DFT results

[r2SCAN] rhombohedral ordered Mg1.5Cd1.5Rh(10-11) surface in R3m: E_surf = 1.02 J m⁻²
[HISS] layered monoclinic germanium diselenide: calculated electronic band gap at the HISS level = 2.81 eV, offset of the lowest direct gap above the band gap calculated with HISS = 0.00 eV; vs experiment: band gap 2.5 eV (crystalline)
[r2SCAN+rVV10] rhombohedral La2I2Cl in R-3m: rigidity modulus = 10 GPa, modulus of elasticity = 27 GPa
[r2SCAN+rVV10] tetragonal LaHg2Bi in P4/mmm: incompressibility = 54 GPa
[r2SCAN] ZrVFe in Amm2: largest local moment = 2.40 Bohr magnetons, spontaneous magnetization = 0.18 T, magnitude of the spin polarisation of the Fermi-level density of states = 30 %
[r2SCAN] lithium tungsten oxide-IV: crystal density = 6.04 g/cm3, energy above the convex hull of competing phases = -26 meV per atom, cohesive energy (E_coh) = 5.61 eV atom⁻¹
[r2SCAN] Lu2Fe3Al in R-3m, (01-15) surface: electron work function = 3.58 eV
[HSE06 with independent particles, at 589 nm] cubic BaSrNiWO6 in F-43m, wavelength: 589: index of refraction at λ = 589 nm (HSE06, if hν is below the direct bandgap) = 2.16, birefringence Δn at 589 nm from the HSE06 band structure (for a photon energy below the direct gap) = 0.000
[HSE06] orthorhombic ordered TlTe0.5S1.5 in Pnma: calculated minimum direct energy gap = 1.91 eV, calculated band gap with SOC = 1.60 eV; vs experiment: smallest direct gap 1.61 eV (UV/Vis/NIR absorption)
[r2SCAN] Ca5Rh14B10 in Fmmm, (115) surface: E_surf = 1.87 J m⁻²
[the study of doping limits (r2SCAN+rVV10, against HSE06's band edges)] Ba4MgSi2N6 in Fddd: CBM energy minus n-type Fermi-level pinning energy = -0.15 eV, Fermi-level limit for hole doping, measured upward from the top of the valence band = 0.41 eV, higher of the two doping limits, each measured into the gap from its band edge = 0.41 eV
[r2SCAN] orthorhombic BiTa3O9(102) surface in Pnma: E_surf = 1.06 J m⁻²
[r2SCAN] orthorhombic YNiGa4(112) surface in Cmcm, without spin polarization: E_surf = 1.07 J m⁻²
[RPBE] YMoC2 in Pnma, (101) surface: energy of adsorption of CO (GGA-RPBE) = -1.13 eV
[RPBE] orthorhombic platinum digermanide(010) surface in Pnnm: electron work function = 4.41 eV
[r2SCAN] rhombohedral Pd4Al3Si in R3: rigidity modulus = 74 GPa, modulus of elasticity = 194 GPa
[r2SCAN] CeNiPb in F-43m: rigidity modulus = 44 GPa, modulus of elasticity = 112 GPa
[a hydrogen-like model (on r2SCAN+rVV10's band mass)] monoclinic Sb2AsS2 in C2/m, point defect K(i) (remark: a hydrogen-like estimate): defect donor level below the conduction band edge = 0.00 eV, ionization energy of the deepest defect level, measured from the nearer band edge = 0.00 eV
[PBEsol] monoclinic Li5As4 in C2/m: enthalpy of formation = -0.52 eV atom⁻¹
[PBEsol] cubic TaZn3(211) surface in Pm-3m: E_surf = 2.33 J m⁻²
[RPBE] tetragonal TiGa2(116) surface in I41/amd (remark: on (116), C next to Ga, O to Ti): DFT-RPBE energy of side-by-side CO2 dissociation products = -0.44 eV
[r2SCAN] trigonal HfTaN in P3m1: magnetization M = 0.00 μ_B/atom
[HSE06] rhombohedral TlSbO3 in R-3: calculated minimum direct energy gap = 3.53 eV
[r2SCAN+rVV10] monoclinic PdRu2Nb4Te12 in C2/m: atomic volume = 26.3 Å3/atom